First-principles data

[DFT-r2SCAN] PtCoO2 delafossite, +0.75% shear strain between [0001] and [11-20]: density of electronic states g(E) within roughly 0.2 eV on either side of the Fermi level = 0.118 states/eV per atom, isotropically averaged Drude plasma energy = 4.815 eV, orientationally averaged ρλ figure of merit = 22.33 10⁻¹⁶ Ω m², strain energy = 0.154 meV atom⁻¹, shear stress τ = 0.645 GPa
[DFT-HSE06] trigonal BaCaMg2In2 [P-3m1]: elastic constant C33 = 47.89 GPa, elastic constant C44 = 16.72 GPa, Poisson's ratio from the Hill-averaged bulk and shear moduli = 0.209, polycrystalline longitudinal elastic wave velocity v_l = 3.871 km s⁻¹, polycrystalline transverse sound velocity = 2.347 km s⁻¹, Debye temperature from elastic wave velocities = 244.8 K
[DFT-r2SCAN] rhombohedral NaKSe [R-3m]: volume = 34 Å3/atom; vs measured: NaKSe (Pnma): volume 28.00 Å³/atom (diffraction)
[rSCAN] KNbO3 [P4mm], -4.5% uniaxial strain along [001], other dimensions held: computed lowest direct bandgap = 2.681 eV
[rVV10] trigonal Tl2Ga2S3Te [P3m1]: volume = 28 Å3/atom
[r2SCAN+D3(BJ)] monoclinic Mg3Zn2O5 [C2/m], -1.5% biaxial strain in the (010) plane: strain energy = 5.199 meV atom⁻¹, direction-averaged in-plane stress σ_ip (positive for tension) = -6.052 GPa
[MACE-MPA-0 (machine-learned potential)] trigonal BaLu2Se3 [P-3m1]: Hill-averaged shear modulus G_H = 31.86 GPa, Hill Young's modulus E_H = 81.57 GPa, elastic constant C11 = 101.2 GPa, elastic constant C12 = 36.09 GPa, elastic constant C13 = 48.18 GPa, elastic constant C33 = 89.73 GPa
[DFT (LDA)] NbIrGa [P-62m] (remark: doubtful: it includes the strain energy of another functional's geometry): enthalpy of formation = -0.6 eV per atom
[WC] tetragonal Ga2AlN3 [I-4m2], +1.6% uniaxial strain along [110], other dimensions held: strain energy = 2.438 meV atom⁻¹, applied uniaxial stress (σ > 0 for tension) = 4.324 GPa
[PBEsol+DMFT] trigonal CaCo2O6 [P-31m]: largest screened d-shell local moment in the paramagnetic phase = 1.372 Bohr magnetons, largest instantaneous d-shell moment m_inst = 1.985 Bohr magnetons, quasiparticle mass renormalization = 2.772
[PET-OMat-S (machine-learned potential)] rhombohedral KTlI2 [R3m] (remark: without LO-TO splitting): ω_max(Γ) = 101 1/cm
[DFT-r2SCAN] tetragonal HfFeGa5 [P4/mmm] (remark: doubtful): lowest zone-center optical phonon frequency (negative if imaginary) = 99.17 1/cm